Simulation summary

compound & space group & experiment & theory & remark & result \\
\hline
perovskite KZnF$_{3}$ & Pm-3m, no. 221 & C44 38.1 GPa & r2SCAN & - & elastic constant C33 144 GPa; elastic constant C44 36.9 GPa; elastic constant C66 36.9 GPa \\
monazite-type EuPO$_{4}$ & - & formation enthalpy -1870 kJ/mol, or -3.231 eV/atom (powder, 298 K, oxide melt solution calorimetry) & PBE0 & - & formation energy -2.9 eV per atom \\
α-Zn$_{3}$P$_{2}$ & - & band gap 1.5 eV (300 K, direct) & HSEsol & - & theoretical least direct gap 1.09 eV \\
rocksalt LiCl & Fm-3m, no. 225 & volume 17.00 Å³/atom (diffraction) & PBE+D3 & - & volume 16 Å³ per atom \\
fluorite-type AuGa$_{2}$ & - & - & HSEsol & - & elastic constant C33 116 GPa; elastic constant C44 38.0 GPa; elastic constant C66 38.0 GPa \\
C54 TiSi2 & Fddd & volume 14.14 Å³/atom (diffraction) & LDA & - & volume 14 Å³ per atom \\
β-UO$_{3}$ & P2$_{1}$, no. 4 & band gap 2.17 eV (experimental value quoted from Idriss) & HSE06, corrected for spin-orbit coupling & - & theoretical band gap 2.9 eV \\
calcite-type VBO$_{3}$ & R-3c, no. 167 & a = 4.573, c = 14.32 Å (diffraction) & vdW-DF2 & - & lattice constant a 4.705 Å; lattice constant c 14.895 Å \\
Br1 O1 Ti1 & Pmmn, no. 59 & a = 3.485 Å (short in-plane axis, on the paper's own axes) & r2SCAN & - & lattice constant a 3.505 Å; lattice constant b 3.773 Å; lattice constant c 8.803 Å \\
kesterite CZGeS & - & band gap 2.25 eV (single crystal, spectroscopic ellipsometry at room temperature) & HSE06+D3 & - & theoretical band gap 2.2 eV \\
orthorhombic SiP & - & volume 20.64 Å³/atom (293 K, diffraction) & revPBE & it relaxed far from the starting structure & volume 31 Å³ per atom \\
Li1 O8 V3 & P2$_{1}$/m, no. 11 & - & RPBE & - & lattice constant a 7.219 Å; lattice constant b 3.592 Å; lattice constant c 12.054 Å; cell angle β 104.80 degrees \\
rhombohedral BiFeO3 & R3c & volume 12.47 Å³/atom (295 K, diffraction) & AM05 & - & volume 12 Å³ per atom \\
C1 V2 & Pbcn, no. 60 & volume 10.99 Å³/atom (diffraction) & rVV10 & - & volume 11 Å³ per atom \\
Cs2 Hg1 S8 Sn3 & P2$_{1}$2$_{1}$2$_{1}$, no. 19 & - & r2SCAN+D4 & - & formation energy -0.7 eV per atom \\
zincblende ZnSe & F-43m, no. 216 & zone-centre LO phonon 31.7 meV & r2SCAN0 & - & highest phonon at Γ with LO-TO splitting 257 cm⁻¹; LO phonon at Γ 257 cm⁻¹ \\
inverse spinel CoGa$_{2}$O$_{4}$ & Imma, no. 74 & - & r2SCAN+D3 & - & lattice constant a 5.755 Å; lattice constant b 5.911 Å; lattice constant c 8.344 Å \\
Al1 Nd1 O3 & R-3c, no. 167 & - & r2SCAN0 & 4f levels left out & theoretical least direct gap 6.89 eV \\
KPb2Cl5 & P21/c & - & SCAN & it relaxed far from the starting structure & bulk modulus 25 GPa \\
AuTeI & P21/c & a = 7.313, b = 7.624, c = 7.255 Å (crystal structure determination, on the paper's own axes) & revPBE & it relaxed far from the starting structure & lattice constant a 10.249 Å; lattice constant b 8.000 Å; lattice constant c 7.503 Å; cell angle β 91.82 degrees \\
spinel ZnGa$_{2}$O$_{4}$ & Fd-3m, no. 227 & - & r2SCAN+rVV10 & the highest of several & LO phonon at Γ 676 cm⁻¹ \\
NbNi3 & Pmmn & volume 12.32 Å³/atom (diffraction) & BLYP & - & volume 13 Å³ per atom \\
Ba3 Se7 Th1 & Imm2, no. 44 & - & optB88-vdW & - & lattice constant a 5.845 Å; lattice constant b 12.520 Å; lattice constant c 9.569 Å \\
Heusler Rh$_{2}$CuSn & - & - & BLYP & - & formation energy -0.2 eV per atom \\